Formula  Symmetry  Case  Method  Remark  Volume [Å³ per atom]  experimental value
AuAlS<sub>2</sub>  R-3m  +2% equibiaxial strain in (0001)  PBEsol  -  19.7  -
ilmenite NiTiO<sub>3</sub>  -  -  B3LYP  not the ground state  10.3  volume = 10.08 Å³/atom (diffraction)
TlInS<sub>2</sub>  R3m  -  PET-OMAD-S (machine-learned potential)  -  23.4  TlInS2 (P63/mmc): volume = 23.63 Å³/atom (diffraction)
HfZr<sub>2</sub>Pd  P4/mmm  -  r2SCAN  -  20.4  -